Computed values

Formula & Symmetry & System & Theory & Remark & Highest-frequency Γ mode without LO–TO splitting [1/cm] & expt. \\
\hline
As₃B₃GaSb & Pmm2, No. 25 & - & MACE-MPA-0 (machine-learned potential) & without LO-TO splitting & 469 & - \\
GaAl2PAs2 & I-4m2 & +1% biaxial strain in the (001) plane & GFN1-xTB (tight binding) & without LO-TO splitting & 383 & - \\
Al₇Si & P4/mmm, No. 123 & - & PBEsol & without LO-TO splitting & 337 & - \\
chalcopyrite magnesium silicon nitride & - & - & PET-OMAD-S+D3(BJ) (machine-learned potential) & without LO-TO splitting & 873 & MgSiN2 (wurtzite-derived orthorhombic, Pna21): highest zone-centre phonon 1026 cm⁻¹ (powder, Raman) \\